* monoclinic CoP2O6 (cobalt metaphosphate) [No. 15]: r2SCAN+U θ_CW 0.007 K
* rhombohedral CaIn2As2O7 [No. 155]: r2SCAN shifted to the HSE06 gap static refractive index n(0) 1.80, high-frequency dielectric constant ε_∞ 3.24, refractive index at 589 nm 1.84, birefringence Δn at long wavelengths 0.082, birefringence at 589 nm 0.091, Abbe value 25
* cubic Y-Fe-Al compound Y3Fe6Al2 [No. 229]: r2SCAN mean Y Bader volume 16.7 Å3, mean Fe Bader volume 17.2 Å3, mean Al Bader volume 15.4 Å3
* MnPtCl6 [C2]: r2SCAN+U+rVV10 effective mass of holes at an angle of 3° to [101] 1.3 m₀, hole effective mass along the b axis 7.0 m₀, effective mass of holes at an angle of 2° to [10−1] 8.4 m₀
* rhombohedral nickel platinum germanide Ni2PtGe4 [No. 166]: r2SCAN real part of the dielectric constant at a wavelength of 633 nm -1.1, imaginary part of the dielectric constant at a wavelength of 633 nm 17
* La3Mn4Si4 [I-43m]: r2SCAN La 5d orbital occupancy per atom 2.2, occupied La 5d band center relative to the Fermi level -2.49 eV, La 4f orbital occupancy per atom 0.2, occupied La 4f band center relative to the Fermi level -1.54 eV, Mn 3d orbital occupancy per atom 5.7, occupied Mn 3d band center relative to the Fermi level -2.61 eV
* monoclinic USb2O6 [No. 12]: r2SCAN+rVV10 conduction-band mass along the layers 11 m₀, density of states effective mass for electrons 26 m₀, conduction band effective density of states N_c at 300 K 3.4e+21 cm⁻³, E_CB2 − E_CB1 0.00 eV, valence-band hole effective mass 1.0 m₀, hole mass m_h along the layers 0.98 m₀
* orthorhombic yttrium manganese indium selenide YMnInSe3 [No. 63]: r2SCAN+rVV10 first-order pressure coefficient of the electronic gap -105 meV/GPa, theoretical dE_g/d ln V 3.05 eV, theoretical volume deformation potential of the minimum direct band gap 2.47 eV, relative change in magnetic moment per unit volumetric strain, (dM/M)/(dV/V) 0.07, bulk modulus −V(∂P/∂V) 29.0 GPa
* Cu4SiP8 [I41/a]: r2SCAN effective mass of holes in the a–b plane 0.87 m₀, hole mass parallel to the c-axis 1.0 m₀
* trigonal aluminum iridium oxide AlIr2O6 [No. 150]: HSE06 theoretical band gap E_g 0.00 eV
* K2NiZr2F12·6H2O [P21/c]: r2SCAN+U K 3p orbital occupancy per atom 6.0, centroid of the occupied K 3p PDOS (E_VBM = 0) -10.50 eV, Ni 3d orbital occupancy per atom 8.2, centroid of the occupied Ni 3d PDOS (E_VBM = 0) -1.62 eV, Zr 4d orbital occupancy per atom 1.5, centroid of the occupied Zr 4d PDOS (E_VBM = 0) -4.06 eV
* orthorhombic AtI (astatine iodide) [No. 63]: r2SCAN+rVV10 average Bader charge of At 0.16 e, average Bader charge of I -0.16 e
* orthorhombic titanium niobium boride TiNbB4 [No. 71]: r2SCAN density of states at the Fermi level 0.24 per eV per atom
* rhombohedral Ca-Mg-Cu compound CaMg2Cu9 [No. 166]: r2SCAN V/N 14.3 Å³ per atom
* Sr3UO6 [P21/c]: r2SCAN U 6d orbital occupancy per atom 1.8, centroid of the occupied U 6d PDOS (E_VBM = 0) -2.78 eV, U 5f orbital occupancy per atom 2.4, centroid of the occupied U 5f PDOS (E_VBM = 0) -1.54 eV, O 2p orbital occupancy per atom 4.9, centroid of the occupied O 2p PDOS (E_VBM = 0) -1.59 eV
* rhombohedral Eu6IO12 [No. 148]: r2SCAN net magnetization 1.54 T, spin polarization at the Fermi level 100 %
* orthorhombic potassium yttrium beryllium telluride KYBeTe3 [No. 63]: r2SCAN+rVV10 mean K Bader volume 22.3 Å3, mean Y Bader volume 15.9 Å3, mean Be Bader volume 3.5 Å3, mean Te Bader volume 49.0 Å3
* Sr2Ag3In [Cm]: r2SCAN plasma frequency ω_p 3.29 eV, rms band velocity at the Fermi level 4.16 ×10⁵ m/s, bulk resistivity × electron mean free path 21.1 ×10⁻¹⁶ Ω m², minimum unscreened plasma frequency 2.61 eV, ω_p,max 4.18 eV, product of resistivity and electron mean free path along the most favourable axis 15.0 ×10⁻¹⁶ Ω m²
* tetragonal K-Zn-Tl compound K8ZnTl10 [No. 126]: r2SCAN V/N 38.9 Å³ per atom [expt.: volume = 38.84 Å³/atom (296 K, diffraction)]
* orthorhombic cerium beryllium hydride CeBeH5 [No. 44]: r2SCAN relative change in magnetic moment per unit volumetric strain, (dM/M)/(dV/V) 0.13, bulk modulus −V(∂P/∂V) 69.3 GPa
* tetragonal La-Nb-Ru compound LaNbRu2 [No. 123]: r2SCAN real part of the dielectric constant at a wavelength of 633 nm 0.52, imaginary part of the dielectric constant at a wavelength of 633 nm 27
* tetragonal calcium copper gold germanide Ca2CuAu4Ge3 [No. 115]: r2SCAN formation energy from the elements -0.44 eV atom⁻¹
* Pb6Sb2AsI3 [C2/m]: HSE06 theoretical band gap with SOC 0.00 eV
* orthorhombic Sr-Au-Sn compound SrAu5Sn2 [No. 71]: r2SCAN average Bader charge of Sr 1.49 e, average Bader charge of Au -0.55 e, average Bader charge of Sn 0.63 e